Relaxed structures from a DFT study of interstitial Pt in ZnSe (F-43m)

They can include metastable forms and reference structures, such as a clean host or a free molecule. Learned potentials proposed many of the starting structures, and made any amorphous part.

A periodic cell (PtSe64Zn64, charge +1, net moment 1 μB), relaxed in r2SCAN:
129
Lattice="-11.333 0 11.333 0 11.333 11.333 -11.333 11.333 0" pbc="T T T"
Zn -2.847 2.845 0.023
Zn -5.691 5.684 0.017
Zn -2.831 -0.001 2.832
Zn -2.838 5.675 2.837
Se -4.244 4.24 4.242
Se -7.06 7.05 4.212
Se -9.929 9.924 4.224
Se -12.74 12.743 4.237
Zn -8.403 8.562 5.522
Zn -8.51 2.846 5.678
Zn -5.636 5.663 5.66
Zn -14.176 8.521 5.688
Zn -11.334 11.343 5.667
Zn -5.693 11.324 5.657
Zn -14.155 14.164 5.656
Se -7.053 4.236 7.071
Se -4.251 7.085 7.082
Se -12.747 9.923 7.082
Se -7.099 9.9 7.082
Se -15.573 12.744 7.069
Se -9.917 12.748 7.076
Se -12.749 15.581 7.076
Se -9.805 7.224 7.172
Pt -10.997 5.094 7.724
Zn -8.374 5.67 8.502
Zn -2.829 5.667 8.491
Zn -17.01 8.517 8.502
Zn -5.663 8.497 8.496
Zn -14.169 11.341 8.498
Zn -8.519 11.335 8.497
Zn -2.84 11.322 8.483
Zn -16.967 14.16 8.492
Zn -11.336 14.168 8.495
Zn -5.682 14.172 8.497
Zn -14.278 5.719 8.583
Zn -11.364 8.555 8.551
Se -12.775 7.1 9.94
Se -15.586 9.923 9.912
Se -9.914 9.932 9.943
Se -4.252 9.917 9.907
Se -18.398 12.738 9.891
Se -12.751 12.75 9.913
Se -7.08 12.733 9.902
Se -15.578 15.584 9.912
Se -9.914 15.581 9.908
Se -12.75 18.418 9.906
Se -9.884 4.271 10.006
Se -7.057 7.092 9.951
Zn -19.831 8.51 11.324
Zn -14.185 8.524 11.349
Zn -8.502 8.512 11.349
Zn -2.831 8.503 11.314
Zn -22.653 11.325 11.334
Zn -16.994 11.334 11.33
Zn -11.342 11.346 11.341
Zn -5.666 11.332 11.331
Zn -14.171 14.162 11.323
Zn -8.498 14.159 11.311
Zn -16.97 16.997 11.34
Zn -11.331 17.003 11.312
Zn -11.361 5.705 11.38
Zn -19.731 14.109 11.375
Se -18.42 9.924 12.744
Se -9.903 12.741 12.738
Se -21.246 12.761 12.733
Se -15.586 12.752 12.746
Se -12.752 15.585 12.729
Se -7.074 15.56 12.733
Se -15.574 18.427 12.744
Se -9.918 18.421 12.732
Se -12.755 21.258 12.731
Se -12.755 4.25 12.757
Se -15.587 7.085 12.751
Se -9.912 7.097 12.764
Se -12.75 9.917 12.751
Se -7.074 9.917 12.754
Se -4.25 12.739 12.752
Se -18.4 15.593 12.755
Zn -16.992 8.516 14.15
Zn -14.178 11.322 14.147
Zn -11.334 14.161 14.108
Zn -14.169 16.993 14.127
Zn -8.478 16.998 14.097
Zn -11.33 19.852 14.117
Zn -11.329 2.841 14.166
Zn -8.503 5.67 14.169
Zn -11.337 8.509 14.174
Zn -5.661 8.503 14.165
Zn -19.83 11.347 14.151
Zn -8.492 11.337 14.168
Zn -17.006 14.162 14.158
Zn -5.667 14.158 14.169
Se -12.717 12.719 15.542
Se -9.873 15.556 15.497
Se -12.779 18.458 15.539
Se -12.751 7.085 15.583
Se -15.591 9.921 15.584
Se -9.907 9.913 15.578
Se -18.423 12.751 15.576
Se -7.089 12.756 15.591
Se -21.248 15.583 15.578
Se -15.594 15.595 15.557
Se -18.408 18.413 15.572
Se -15.577 21.248 15.581
Zn -11.219 17.118 16.713
Zn -14.259 14.031 16.834
Zn -11.332 5.67 16.997
Zn -14.17 8.501 16.992
Zn -8.494 8.496 16.991
Zn -11.329 11.303 16.997
Zn -5.665 11.338 16.989
Zn -19.836 14.171 16.995
Zn -17.01 17.003 17.001
Se -12.753 9.913 18.413
Se -15.604 12.733 18.407
Se -9.896 12.711 18.405
Se -18.416 15.583 18.41
Se -21.246 18.419 18.409
Se -15.601 18.431 18.411
Se -18.408 21.246 18.401
Se -13.06 15.456 18.491
Zn -11.329 8.5 19.826
Zn -19.834 17.006 19.829
Zn -19.817 22.637 19.826
Zn -11.276 14.015 19.904
Se -18.419 18.423 21.247
Se -21.249 21.251 21.244
Se -12.773 12.728 21.272
Se -15.628 15.57 21.292

A periodic cell (PtSe64Zn64, charge +1, net moment 1 μB), relaxed in r2SCAN:
129
Lattice="-11.333 0 11.333 0 11.333 11.333 -11.333 11.333 0" pbc="T T T"
Zn -5.692 8.509 2.838
Zn -14.163 11.34 2.843
Zn -8.508 11.313 2.843
Zn -2.922 5.667 2.864
Se -12.74 12.761 4.242
Se -4.279 4.227 4.263
Se -7.095 7.086 4.251
Se -9.927 9.914 4.256
Zn -5.66 5.681 5.649
Zn -14.166 8.504 5.671
Zn -8.503 8.51 5.664
Zn -2.862 8.516 5.683
Zn -11.341 11.342 5.664
Zn -5.673 11.333 5.674
Zn -14.164 14.159 5.663
Zn -8.505 14.161 5.695
Zn -11.34 16.994 5.696
Se -7.047 4.235 7.043
Se -9.919 7.086 7.077
Se -4.254 7.084 7.082
Se -12.75 9.917 7.088
Se -7.088 9.92 7.082
Se -15.584 12.743 7.082
Se -9.929 12.747 7.092
Se -12.761 15.575 7.089
Zn -8.409 5.714 8.403
Zn -5.649 2.845 8.487
Zn -2.831 5.674 8.496
Zn -11.306 8.523 8.488
Zn -5.65 8.523 8.486
Zn -0.011 8.504 8.497
Zn -14.167 11.336 8.499
Zn -8.499 11.342 8.496
Zn -2.858 11.325 8.491
Zn -11.343 14.166 8.509
Zn -5.686 14.163 8.495
Zn -8.513 17.002 8.504
Se -9.796 4.082 9.624
Se -12.813 7.137 9.877
Se -7.055 7.102 9.897
Se -15.609 9.931 9.908
Se -9.916 9.926 9.921
Se -4.248 9.921 9.919
Se -18.401 12.735 9.897
Se -12.763 12.747 9.925
Se -7.091 12.753 9.918
Se -15.577 15.583 9.911
Se -9.927 15.584 9.918
Se -12.751 18.42 9.913
Zn -5.621 5.701 11.312
Zn -14.23 8.527 11.338
Zn -2.824 8.511 11.33
Zn -8.437 8.567 11.304
Zn -17.005 11.33 11.345
Zn -11.337 11.344 11.336
Zn -5.662 11.349 11.327
Zn -14.169 14.172 11.338
Zn -8.513 14.168 11.334
Zn -2.909 14.155 11.333
Zn -11.34 17.003 11.335
Zn -5.699 17.003 11.336
Zn -8.512 19.833 11.335
Zn -11.335 22.643 11.339
Zn -11.683 5.76 11.419
Zn -19.778 14.047 11.376
Pt -9.351 5.152 11.684
Se -18.428 9.92 12.747
Se -12.788 9.928 12.739
Se -12.864 4.213 12.804
Se -15.616 7.09 12.752
Se -7.057 9.943 12.762
Se -21.261 12.725 12.764
Se -9.928 12.75 12.757
Se -4.271 12.742 12.77
Se -15.595 12.752 12.752
Se -18.333 15.589 12.773
Se -12.755 15.581 12.754
Se -7.101 15.583 12.755
Se -15.567 18.43 12.754
Se -9.924 18.417 12.752
Se -12.753 21.25 12.759
Se -9.817 7.248 12.876
Zn -11.322 2.856 14.15
Zn -5.652 8.513 14.166
Zn -14.188 11.344 14.178
Zn -8.515 11.334 14.163
Zn -11.346 14.167 14.173
Zn -5.704 14.159 14.172
Zn -14.162 17.002 14.167
Zn -8.513 17.002 14.171
Zn -11.339 19.83 14.171
Zn -11.496 8.552 14.262
Zn -16.956 14.112 14.254
Zn -19.817 16.993 14.277
Se -12.805 7.048 15.617
Se -15.598 9.919 15.582
Se -9.938 9.9 15.574
Se -18.437 12.739 15.598
Se -12.76 12.747 15.587
Se -7.108 12.736 15.594
Se -21.26 15.572 15.61
Se -15.575 15.589 15.601
Se -9.928 15.58 15.59
Se -18.386 18.425 15.609
Se -12.756 18.415 15.591
Se -15.581 21.254 15.594
Zn -8.512 8.498 17.001
Zn -11.353 11.324 16.991
Zn -5.673 11.334 17.002
Zn -14.176 14.161 17.002
Zn -8.513 14.169 16.996
Zn -16.993 16.996 17.026
Zn -11.334 17.003 16.995
Se -12.758 9.919 18.416
Se -9.935 12.736 18.406
Se -15.593 12.752 18.416
Se -18.425 15.587 18.421
Se -12.775 15.597 18.412
Se -21.257 18.419 18.417
Se -15.593 18.429 18.424
Se -18.436 21.253 18.413
Zn -8.522 11.326 19.83
Zn -11.5 14.04 19.755
Zn -14.214 16.99 19.829
Zn -17.026 19.838 19.832
Se -15.616 15.585 21.249
Se -18.432 18.42 21.249
Se -21.258 21.249 21.248
Se -12.799 12.72 21.288

A periodic cell (PtSe27Zn27, charge +1, net moment 1 μB), relaxed in r2SCAN:
55
Lattice="-8.4998 0 8.4998 0 8.4998 8.4998 -8.4998 8.4998 0" pbc="T T T"
Zn -0.013 0.007 0.011
Zn -5.646 5.665 0.033
Zn -2.846 0.021 2.835
Zn -8.511 5.7 2.84
Se -4.322 4.358 4.151
Se -7.11 7.135 4.247
Se -9.88 9.908 4.239
Zn -2.566 2.99 5.555
Zn -11.33 5.674 5.694
Zn -5.663 5.816 5.67
Zn -8.474 8.542 5.706
Pt -4.917 3.128 6.29
Se -7.158 4.314 7.045
Se -9.89 7.09 7.1
Se -4.235 7.12 7.111
Se -7.061 9.934 7.111
Se -9.843 12.798 7.141
Se -12.784 9.601 7.244
Zn -11.328 2.862 8.514
Zn -2.843 5.684 8.507
Zn -5.649 8.541 8.525
Zn -8.458 11.347 8.525
Zn -8.504 5.771 8.59
Zn -5.75 2.938 8.681
Zn -11.161 8.421 8.684
Se -9.871 4.244 9.937
Se -15.58 9.895 9.95
Se -4.239 9.947 9.937
Se -7.09 12.774 9.94
Se -9.926 15.602 9.931
Se -12.72 7.056 9.976
Se -7.041 7.11 9.96
Se -9.867 9.954 9.982
Se -12.728 12.786 9.972
Zn -11.18 5.76 11.329
Zn -5.705 11.326 11.312
Zn -14.13 8.519 11.37
Zn -8.474 8.515 11.371
Zn -16.952 11.347 11.359
Zn -11.335 11.358 11.375
Zn -14.144 14.191 11.383
Se -9.868 7.108 12.817
Se -12.734 9.929 12.779
Se -7.077 9.909 12.777
Se -15.558 12.756 12.776
Se -9.919 12.777 12.759
Se -12.722 15.592 12.774
Zn -8.543 11.332 14.144
Zn -11.321 8.541 14.196
Zn -14.148 11.352 14.193
Zn -16.944 14.177 14.201
Zn -14.218 16.919 14.156
Se -9.906 9.938 15.611
Se -12.736 12.763 15.609
Se -15.586 15.562 15.642

A periodic cell (PtSe64Zn64, charge +1, net moment 1 μB), relaxed in r2SCAN:
129
Lattice="-11.333 0 11.333 0 11.333 11.333 -11.333 11.333 0" pbc="T T T"
Zn -5.655 5.655 0.001
Se -4.333 4.343 4.13
Se -7.12 7.122 4.223
Se -9.917 9.927 4.236
Se -12.71 12.72 4.211
Zn -13.894 14.297 5.539
Zn -5.673 5.809 5.65
Zn -8.508 8.535 5.665
Zn -11.295 11.335 5.679
Pt -4.907 3.111 6.272
Se -7.165 4.293 7.021
Se -9.916 7.093 7.07
Se -4.237 7.116 7.092
Se -12.722 9.899 7.078
Se -7.078 9.923 7.079
Se -9.889 12.749 7.083
Se -12.659 15.63 7.11
Se -15.641 12.389 7.199
Zn -14.157 5.665 8.501
Zn -2.844 5.662 8.486
Zn -11.313 8.491 8.512
Zn -5.663 8.535 8.505
Zn -8.484 11.332 8.505
Zn -11.274 14.166 8.508
Zn -11.334 19.83 8.503
Zn -8.535 5.764 8.559
Zn -5.749 2.918 8.665
Zn -13.992 11.225 8.668
Se -9.898 4.244 9.907
Se -12.735 7.074 9.921
Se -7.055 7.1 9.931
Se -15.569 9.882 9.947
Se -9.903 9.913 9.917
Se -4.241 9.927 9.919
Se -18.431 12.721 9.93
Se -7.078 12.751 9.915
Se -9.901 15.594 9.926
Se -12.756 18.412 9.909
Se -12.701 12.782 9.959
Se -15.565 15.609 9.963
Zn -11.308 5.671 11.33
Zn -19.831 8.5 11.332
Zn -8.495 8.505 11.338
Zn -2.833 8.499 11.326
Zn -5.671 11.33 11.325
Zn -0.002 11.333 11.33
Zn -19.829 14.173 11.347
Zn -8.503 14.161 11.322
Zn -11.336 17.007 11.328
Zn -14.141 8.475 11.358
Zn -16.977 11.328 11.352
Zn -11.302 11.322 11.354
Zn -14.164 14.169 11.371
Zn -16.996 17.018 11.372
Se -12.728 4.237 12.747
Se -18.409 9.916 12.744
Se -7.078 9.91 12.746
Se -21.235 12.745 12.738
Se -9.913 12.75 12.749
Se -4.255 12.751 12.737
Se -7.104 15.587 12.729
Se -9.924 18.426 12.743
Se -12.753 21.25 12.742
Se -15.575 7.068 12.767
Se -9.898 7.074 12.75
Se -12.736 9.909 12.755
Se -15.575 12.743 12.761
Se -18.407 15.576 12.753
Se -12.744 15.591 12.753
Se -15.571 18.42 12.757
Zn -14.031 5.767 14.117
Zn -8.52 11.309 14.143
Zn -2.857 11.325 14.138
Zn -5.72 14.136 14.11
Zn -22.615 14.171 14.15
Zn -8.514 17.002 14.148
Zn -16.99 8.516 14.162
Zn -11.304 8.505 14.158
Zn -5.673 8.484 14.152
Zn -19.817 11.337 14.164
Zn -14.151 11.331 14.169
Zn -16.99 14.167 14.173
Zn -11.342 14.162 14.155
Zn -19.813 16.998 14.164
Zn -14.164 17.002 14.172
Zn -11.338 19.838 14.162
Se -12.704 7.105 15.616
Se -15.574 9.918 15.579
Se -9.911 9.904 15.586
Se -18.404 12.745 15.582
Se -12.746 12.747 15.581
Se -7.11 12.717 15.558
Se -21.222 15.579 15.58
Se -15.578 15.582 15.584
Se -9.936 15.588 15.558
Se -18.408 18.406 15.581
Se -12.744 18.417 15.584
Se -15.575 21.221 15.557
Zn -5.755 11.206 16.935
Zn -8.559 14.136 16.946
Zn -14.155 8.532 16.999
Zn -16.988 11.338 16.998
Zn -11.336 11.326 16.989
Zn -19.803 14.169 17
Zn -14.164 14.166 16.996
Zn -22.586 17.024 17.003
Zn -16.991 16.998 17
Zn -11.339 16.996 16.995
Zn -19.843 19.802 16.987
Zn -14.168 19.821 16.999
Se -12.739 9.921 18.421
Se -15.575 12.749 18.415
Se -9.925 12.742 18.408
Se -18.401 15.583 18.421
Se -12.747 15.582 18.414
Se -21.225 18.421 18.439
Se -15.574 18.412 18.42
Se -18.456 21.194 18.43
Zn -14.161 11.341 19.832
Zn -8.523 11.317 19.815
Zn -16.989 14.164 19.833
Zn -11.337 14.168 19.824
Zn -19.807 16.999 19.842
Zn -16.993 19.814 19.835
Se -15.574 15.582 21.248
Se -12.742 12.756 21.251
Se -18.399 18.413 21.266
Se -21.253 21.246 21.253
Zn -14.167 14.168 22.657

A periodic cell (PtSe27Zn27, charge +3, net moment 1 μB), relaxed in HSE06:
55
Lattice="-8.4998 0 8.4998 0 8.4998 8.4998 -8.4998 8.4998 0" pbc="T T T"
Zn -0.156 0.165 0.1
Zn -5.574 5.565 0.123
Zn -2.728 0.17 2.675
Zn -0.139 2.752 2.697
Zn -5.662 2.857 2.831
Zn -2.871 5.634 2.842
Zn -8.468 5.649 2.87
Zn -5.667 8.449 2.866
Se -4.26 4.226 4.258
Se -7.076 7.052 4.261
Se -9.904 9.895 4.29
Zn -5.676 0.272 5.639
Zn -2.871 2.829 5.648
Zn -8.505 2.856 5.674
Zn -5.672 5.644 5.666
Zn -0.29 5.668 5.708
Zn -8.471 8.448 5.671
Zn -2.873 8.466 5.672
Zn -11.217 5.566 5.76
Zn -5.568 11.188 5.767
Se -7.081 4.226 7.077
Se -4.258 7.045 7.078
Se -9.901 7.074 7.096
Se -12.717 9.887 7.125
Se -7.1 9.877 7.092
Se -9.941 12.668 7.128
Zn -5.696 2.829 8.471
Zn -8.498 5.635 8.464
Zn -2.866 5.658 8.477
Zn -11.303 8.452 8.534
Zn -5.664 8.468 8.462
Zn -8.47 11.285 8.534
Zn -2.821 11.302 8.513
Se -9.942 4.262 9.895
Se -12.739 7.073 9.938
Se -7.121 7.087 9.87
Se -15.552 9.892 9.935
Se -9.913 9.889 9.924
Se -4.299 9.911 9.89
Se -12.717 12.669 9.902
Se -7.101 12.726 9.929
Se -9.919 15.52 9.918
Zn -5.628 5.678 11.053
Zn -8.507 8.479 11.328
Zn -11.303 11.285 11.366
Se -9.963 7.086 12.715
Se -12.743 9.875 12.737
Se -7.131 9.947 12.703
Se -9.909 12.725 12.736
Se -15.54 12.593 12.798
Se -12.643 15.516 12.786
Pt -14.725 14.666 13.624
Se -9.946 9.91 15.536
Se -12.726 12.703 15.61
Se -15.55 15.517 15.705

A periodic cell (PtSe27Zn27, charge +2), relaxed in HSE06 with forces of up to 0.15 eV/Å left:
55
Lattice="-8.4998 0 8.4998 0 8.4998 8.4998 -8.4998 8.4998 0" pbc="T T T"
Zn -0.009 0.012 0.021
Zn -2.785 0.299 2.77
Zn -5.707 2.917 2.825
Zn -2.821 5.603 2.826
Zn -5.737 8.242 2.791
Se -4.265 4.251 4.263
Se -7.182 6.95 4.283
Se -9.841 10.05 4.282
Zn -11.396 6.103 5.641
Zn -8.521 8.499 5.623
Zn -5.757 0.298 5.741
Zn -2.828 2.91 5.696
Zn -5.705 5.601 5.703
Zn -2.778 8.244 5.747
Zn -5.661 10.932 5.666
Se -7.131 4.208 7.135
Se -9.898 7.148 7.133
Se -7.141 9.832 7.139
Se -9.895 12.787 7.13
Se -4.281 6.949 7.179
Se -12.745 10.053 7.182
Zn -8.518 5.654 8.511
Zn -11.409 8.501 8.507
Zn -5.624 8.502 8.514
Zn -8.515 11.345 8.51
Zn -14.23 11.356 8.632
Zn -11.289 14.172 8.616
Se -12.743 6.948 9.849
Se -4.291 10.064 9.835
Se -9.89 4.207 9.9
Se -7.14 7.153 9.885
Se -9.889 9.831 9.882
Se -7.136 12.791 9.891
Se -15.553 9.831 9.972
Se -9.967 15.67 9.967
Se -12.742 12.739 10.191
Zn -16.89 11.354 11.297
Zn -8.62 14.174 11.29
Zn -5.658 6.061 11.363
Zn -8.511 8.502 11.4
Zn -11.355 10.939 11.362
Se -9.841 6.951 12.747
Se -7.197 10.061 12.741
Se -12.781 16.02 12.744
Se -12.754 9.511 12.767
Se -15.331 12.739 12.785
Se -10.192 12.739 12.752
Pt -12.755 12.765 12.776
Zn -8.636 11.361 14.238
Zn -16.908 14.173 14.24
Se -12.779 12.737 15.343
Se -9.961 9.832 15.567
Se -15.562 15.673 15.563
Zn -11.292 11.362 16.894
Zn -14.239 14.176 16.909

A periodic cell (PtSe27Zn27, charge +1, net moment 1 μB), relaxed in HSE06 with forces of up to 0.22 eV/Å left:
55
Lattice="-8.4998 0 8.4998 0 8.4998 8.4998 -8.4998 8.4998 0" pbc="T T T"
Zn -0.048 0.062 0.049
Zn -2.785 2.743 0.091
Zn -5.745 5.759 0.069
Zn -2.833 0.028 2.836
Zn -0.089 2.74 2.786
Zn -5.666 2.872 2.837
Zn -5.683 8.45 2.799
Se -4.24 4.264 4.243
Se -7.079 7.067 4.24
Se -9.926 9.907 4.279
Zn -5.648 0.106 5.647
Zn -11.257 5.783 5.614
Zn -8.504 8.461 5.644
Zn -5.643 10.87 5.613
Zn -8.501 2.873 5.669
Zn -2.836 2.872 5.667
Zn -5.659 5.672 5.66
Zn -0.064 5.757 5.743
Zn -2.799 8.451 5.683
Se -7.079 4.263 7.08
Se -9.896 7.122 7.107
Se -4.235 7.067 7.081
Se -7.12 9.809 7.127
Se -12.74 9.964 7.095
Se -9.917 12.76 7.093
Zn -5.669 2.872 8.498
Zn -8.486 5.683 8.486
Zn -5.638 8.46 8.507
Zn -11.321 8.557 8.493
Zn -8.474 11.367 8.475
Zn -11.325 14.177 8.511
Se -9.908 4.262 9.914
Se -12.722 7.101 9.896
Se -7.105 7.12 9.899
Se -15.565 9.925 9.927
Se -4.273 9.909 9.929
Se -9.901 9.961 9.903
Se -12.748 12.767 9.92
Se -7.093 12.76 9.922
Se -9.925 15.6 9.928
Zn -11.331 5.682 11.334
Zn -5.611 5.783 11.257
Zn -8.493 8.556 11.321
Zn -11.308 11.383 11.306
Zn -8.513 14.178 11.328
Se -15.751 12.944 12.526
Se -9.892 7.101 12.725
Se -12.658 9.806 12.659
Se -7.095 9.965 12.742
Se -9.92 12.767 12.75
Se -12.751 15.643 12.754
Pt -14.479 13.227 14.488
Se -9.925 9.926 15.569
Se -15.587 15.706 15.589
Se -12.522 12.948 15.761

A periodic cell (PtSe27Zn27), relaxed in HSE06:
55
Lattice="-8.4998 0 8.4998 0 8.4998 8.4998 -8.4998 8.4998 0" pbc="T T T"
Zn -0.045 0.063 0.049
Zn -5.727 5.742 0.02
Zn -2.812 2.746 0.073
Zn -2.838 0.022 2.84
Zn -0.074 2.751 2.815
Zn -5.671 2.881 2.827
Zn -5.675 8.47 2.803
Se -4.238 4.27 4.239
Se -7.079 7.076 4.242
Se -9.931 9.902 4.284
Zn -5.649 0.09 5.648
Zn -11.309 5.731 5.649
Zn -5.608 10.974 5.58
Zn -8.507 2.869 5.667
Zn -2.828 2.881 5.67
Zn -5.662 5.674 5.661
Zn -8.5 8.471 5.662
Zn -2.795 8.465 5.675
Se -7.086 4.265 7.085
Se -9.899 7.116 7.094
Se -4.238 7.076 7.079
Se -7.087 9.828 7.089
Se -12.735 9.963 7.09
Se -9.907 12.771 7.091
Zn -8.447 11.365 8.448
Zn -5.669 2.869 8.502
Zn -8.509 5.682 8.503
Zn -11.325 8.537 8.499
Zn -5.658 8.471 8.499
Zn -11.327 14.172 8.504
Se -9.911 4.24 9.918
Se -12.737 7.112 9.915
Se -7.095 7.113 9.897
Se -15.572 9.931 9.928
Se -4.28 9.901 9.934
Se -9.886 9.954 9.887
Se -12.743 12.767 9.921
Se -7.095 12.773 9.916
Se -9.925 15.592 9.927
Zn -11.317 5.693 11.318
Zn -5.644 5.735 11.297
Zn -8.5 8.536 11.323
Zn -11.302 11.367 11.298
Zn -8.511 14.172 11.334
Se -15.782 12.921 12.508
Se -9.903 7.104 12.739
Se -12.656 9.816 12.662
Se -7.091 9.964 12.736
Se -9.928 12.767 12.748
Se -12.745 15.631 12.746
Zn -8.503 5.733 14.221
Pt -14.504 13.249 14.525
Se -9.923 9.928 15.576
Se -15.594 15.733 15.596
Se -12.498 12.935 15.814

A periodic cell (PtSe27Zn27, charge +4), relaxed in HSE06:
55
Lattice="-8.4998 0 8.4998 0 8.4998 8.4998 -8.4998 8.4998 0" pbc="T T T"
Zn -0.177 0.162 0.112
Zn -5.55 5.543 0.151
Zn -2.71 0.168 2.643
Zn -0.174 2.725 2.674
Zn -5.655 2.858 2.832
Zn -2.882 5.629 2.837
Zn -8.46 5.649 2.875
Zn -5.668 8.446 2.878
Se -4.262 4.229 4.258
Se -7.075 7.05 4.263
Se -9.914 9.887 4.299
Zn -5.634 0.313 5.631
Zn -2.876 2.841 5.648
Zn -0.341 5.626 5.641
Zn -8.498 2.859 5.676
Zn -5.672 5.648 5.666
Zn -8.464 8.446 5.668
Zn -2.872 8.462 5.679
Zn -11.203 5.553 5.769
Zn -5.544 11.175 5.784
Se -7.081 4.231 7.075
Se -4.258 7.044 7.074
Se -9.908 7.082 7.088
Se -12.705 9.907 7.148
Se -7.1 9.876 7.087
Se -9.937 12.671 7.132
Zn -8.508 5.633 8.45
Zn -5.703 2.852 8.48
Zn -2.874 5.667 8.474
Zn -11.296 8.455 8.539
Zn -5.661 8.466 8.454
Zn -8.462 11.286 8.53
Zn -2.815 11.285 8.52
Se -9.945 4.264 9.891
Se -12.739 7.082 9.938
Se -7.145 7.097 9.851
Se -15.543 9.889 9.936
Se -9.916 9.901 9.92
Se -4.304 9.903 9.891
Se -12.713 12.684 9.916
Se -7.101 12.719 9.932
Se -9.913 15.506 9.918
Zn -5.692 5.664 11.028
Zn -8.507 8.496 11.317
Zn -11.303 11.291 11.372
Se -9.969 7.095 12.687
Se -12.736 9.869 12.735
Se -7.126 9.944 12.703
Se -9.903 12.723 12.734
Se -15.484 12.625 12.82
Se -12.678 15.478 12.8
Pt -14.738 14.7 13.671
Se -9.939 9.906 15.53
Se -12.714 12.696 15.618
Se -15.531 15.502 15.726

A periodic cell (PtSe27Zn27, charge +2, net moment 2 μB), relaxed in HSE06 with forces of up to 0.22 eV/Å left:
55
Lattice="-8.4998 0 8.4998 0 8.4998 8.4998 -8.4998 8.4998 0" pbc="T T T"
Zn -2.83 2.824 0.007
Zn -0.12 0.127 0.073
Zn -5.586 5.593 0.112
Zn -2.767 0.124 2.72
Zn -0.108 2.777 2.73
Zn -5.654 2.857 2.847
Zn -2.856 5.648 2.848
Zn -8.474 5.664 2.865
Zn -5.663 8.471 2.868
Se -4.244 4.237 4.269
Se -7.07 7.061 4.268
Se -9.906 9.903 4.281
Zn -5.646 0.234 5.691
Zn -2.842 2.843 5.665
Zn -8.489 2.856 5.68
Zn -11.228 5.595 5.749
Zn -5.66 5.655 5.677
Zn -0.227 5.655 5.698
Zn -8.47 8.471 5.675
Zn -2.857 8.479 5.679
Zn -5.585 11.224 5.752
Se -7.07 4.237 7.092
Se -9.889 7.082 7.104
Se -4.244 7.057 7.091
Se -12.691 9.917 7.148
Se -7.086 9.883 7.103
Se -9.921 12.694 7.138
Zn -5.674 2.843 8.496
Zn -8.488 5.648 8.482
Zn -2.844 5.67 8.495
Zn -11.288 8.468 8.548
Zn -5.656 8.477 8.48
Zn -8.462 11.297 8.541
Se -9.933 4.262 9.904
Se -12.733 7.084 9.948
Se -7.102 7.087 9.888
Se -15.556 9.904 9.933
Se -9.891 9.897 9.943
Se -4.282 9.922 9.9
Se -12.699 12.692 9.917
Se -7.086 12.734 9.945
Se -9.913 15.553 9.925
Zn -5.64 5.652 11.114
Zn -8.482 8.481 11.353
Zn -11.294 11.296 11.373
Se -9.949 7.087 12.734
Se -7.099 9.944 12.735
Se -12.734 9.886 12.751
Se -15.542 12.605 12.788
Se -9.893 12.733 12.751
Se -12.621 15.551 12.793
Pt -14.726 14.713 13.619
Se -9.937 9.923 15.554
Se -12.731 12.729 15.604
Se -15.54 15.556 15.725

A periodic cell (PtSe27Zn27, charge +3, net moment 1 μB), relaxed in DD-RSH-CAM:
55
Lattice="-8.4998 0 8.4998 0 8.4998 8.4998 -8.4998 8.4998 0" pbc="T T T"
Zn -0.151 0.16 0.094
Zn -5.573 5.567 0.127
Zn -2.736 0.164 2.681
Zn -0.136 2.755 2.7
Zn -5.663 2.858 2.829
Zn -2.873 5.634 2.84
Zn -8.467 5.65 2.87
Zn -5.669 8.449 2.866
Se -4.259 4.225 4.26
Se -7.075 7.053 4.262
Se -9.905 9.896 4.291
Zn -5.673 0.279 5.642
Zn -2.869 2.827 5.652
Zn -8.507 2.858 5.673
Zn -5.671 5.642 5.667
Zn -0.295 5.668 5.704
Zn -8.472 8.448 5.668
Zn -2.877 8.467 5.67
Zn -11.214 5.568 5.76
Zn -5.568 11.186 5.767
Se -7.079 4.226 7.078
Se -4.258 7.044 7.079
Se -9.902 7.079 7.095
Se -12.711 9.887 7.133
Se -7.105 9.879 7.09
Se -9.936 12.663 7.132
Zn -5.694 2.827 8.473
Zn -8.5 5.634 8.462
Zn -2.867 5.652 8.476
Zn -11.299 8.451 8.539
Zn -5.666 8.469 8.459
Zn -8.469 11.281 8.538
Zn -2.822 11.3 8.513
Se -9.944 4.265 9.893
Se -12.74 7.079 9.939
Se -7.125 7.09 9.867
Se -15.551 9.893 9.935
Se -9.91 9.888 9.927
Se -4.303 9.912 9.889
Se -12.713 12.663 9.906
Se -7.104 12.729 9.928
Se -9.92 15.517 9.916
Zn -5.633 5.676 11.046
Zn -8.507 8.477 11.328
Zn -11.299 11.281 11.367
Se -9.965 7.089 12.712
Se -12.745 9.877 12.732
Se -7.133 9.948 12.702
Se -9.91 12.729 12.732
Se -15.543 12.602 12.794
Se -12.655 15.521 12.784
Pt -14.695 14.638 13.653
Se -9.947 9.911 15.532
Se -12.729 12.708 15.607
Se -15.55 15.524 15.693
